First-principles data

Within optB88-vdW, a sheet of MnBi2Te4 (R-3m) (1 layer) is found to have an ionization potential (IP) of 4.79 eV. Within PBE, a (111)-oriented surface of vacancy-ordered double perovskite rubidium hexachlorotitanate(IV) (film 11.8 angstroms in thickness) is found to have an ionization potential (IP) of 6.72 eV. Within PBE+D3, the (11-20) surface of Ga2AlP2Sb (P3m1) (8.0 Å film) is found to have an ionization potential (IP) of 4.90 eV. A sheet of PbSiCTe (R3m) (2 layers) was studied in r2SCAN+rVV10 (remark: doubtful), where its ionization potential (IP) equals 3.96 eV. Within r2SCAN, a 2D sheet of BiSbSeTe2 is found to have an ionization potential (IP) of 5.35 eV. Within r2SCAN, a (100)-oriented surface of N-melilite (Y2Si3N4O3) (film 7.6 angstroms in thickness) is found to have an ionization potential (IP) of 4.54 eV. A 2D sheet of trigonal MoSeTe (P-3m1) (1L) was studied in PBE+D3(BJ) (remark: doubtful), where its ionization potential (IP) equals 5.46 eV. A 2D sheet of monoclinic WMoS3Te (Pm) (N = 2 layers) was studied in rev-vdW-DF2 (remark: doubtful), where its ionization potential (IP) equals 6.07 eV. Within LDA, tetragonal GeSiO4 (110) (I4_1md) (film 8.6 angstroms in thickness) is found to have an ionization potential (IP) of 8.72 eV. Within PBEsol+D3(BJ), tetragonal bismuth oxytelluride (101) (I4/mmm) (film 11.4 angstroms in thickness) is found to have an ionization potential (IP) of 3.87 eV. The (11-20) surface of MgGeN2 (R-3m) (4.4 Å film) was studied in PBE, where its ionization potential (IP) equals 4.14 eV. The (010) surface of YSc3InN5 (Imm2) (9.2 Å film) was studied in PBEsol, where its ionization potential (IP) equals 3.80 eV. hexagonal Ge3C (11-20) (P6_3mc) (film 9.1 angstroms in thickness) was studied in PBEsol, where its ionization potential (IP) equals 4.31 eV. Within PBEsol, the (11-20) surface of In3PAsSb (P3m1) (6.5 Å film) is found to have an ionization potential (IP) of 4.92 eV. Within HSE06@PBE, the (110) surface of stishovite (SiO2) (P42/mnm) (14.8 Å film) is found to have an ionization potential (IP) of 9.27 eV. Experimentally, SiO2 (amorphous) has an ionisation energy of 9.4 eV. rhombohedral Hg4ZnS5 (11-20) (R3m) (film 4.2 angstroms in thickness) was studied in LDA, where its ionization potential (IP) equals 5.88 eV. Within MS2, tetragonal CdZn2S2Se (100) (I-4m2) (film 9.9 angstroms in thickness) is found to have an ionization potential (IP) of 5.92 eV. rhombohedral AgGaNBr (11-20) (R3m) (film 6.7 angstroms in thickness) was studied in HSE06, where its ionization potential (IP) equals 6.42 eV. Within PBE, rhombohedral Ga4PAs3 (11-20) (R3m) (film 8.0 angstroms in thickness) is found to have an ionization potential (IP) of 5.05 eV. A 2D sheet of tetragonal copper tungsten sulfide (P-42m) (N = 3 layers) was studied in r2SCAN+D3(BJ), where its ionization potential (IP) equals 5.87 eV. Within PBE0@PBE, corundum-type diindium trioxide (0001) (R-3c) (film 9.8 angstroms in thickness) is found to have an ionization potential (IP) of 8.01 eV. In experiments on In2O3 (Ia-3), the ionisation energy is 8.15 eV. Within HSE06@PBE, a 2D sheet of alpha-stannous selenide (Pnma) (N = 4 layers) is found to have an ionization potential (IP) of 4.63 eV. When SnSe (orthorhombic (GeS-type, Pnma)) is measured, the ionisation energy is 4.92 eV ((100) face, XPS secondary cut-off). rhombohedral scandium orthoaluminate (11-20) (R3c) (film 5.1 angstroms in thickness) was studied in RPBE, where its ionization potential (IP) equals 6.29 eV. Within HSEsol, a sheet of WSeTe (P63mc) (2 layers) (remark: doubtful) is found to have an ionization potential (IP) of 4.42 eV. orthorhombic SnSiO4 (010) (Cmmm) (film 9.8 angstroms in thickness) was studied in PBEsol, where its ionization potential (IP) equals 7.05 eV. Within PBE, orthorhombic rubidium aluminate (010) (Pna2_1) (film 8.0 angstroms in thickness) is found to have an ionization potential (IP) of 4.55 eV. A (010)-oriented surface of cotunnite (plumbous chloride) (Pnma) (film 6.7 angstroms in thickness) was studied in LDA, where its ionization potential (IP) equals 7.15 eV. Within PBE, the (11-20) surface of RbLaCl4 (R-3m) (10.2 Å film) is found to have an ionization potential (IP) of 6.85 eV. Within HSEsol, a 2D sheet of lead(II) selenite is found to have an ionization potential (IP) of 6.74 eV. Within PBEsol, a 2D sheet of Sb3Ga3Se6Te2S (remark: doubtful) is found to have an ionization potential (IP) of 4.63 eV. rhombohedral Al2PAs (11-20) (R3m) (film 7.9 angstroms in thickness) was studied in HSEsol, where its ionization potential (IP) equals 6.04 eV. The (010) surface of InGa2N3 (Imm2) (20.0 Å film) was studied in rev-vdW-DF2, where its ionization potential (IP) equals 6.06 eV.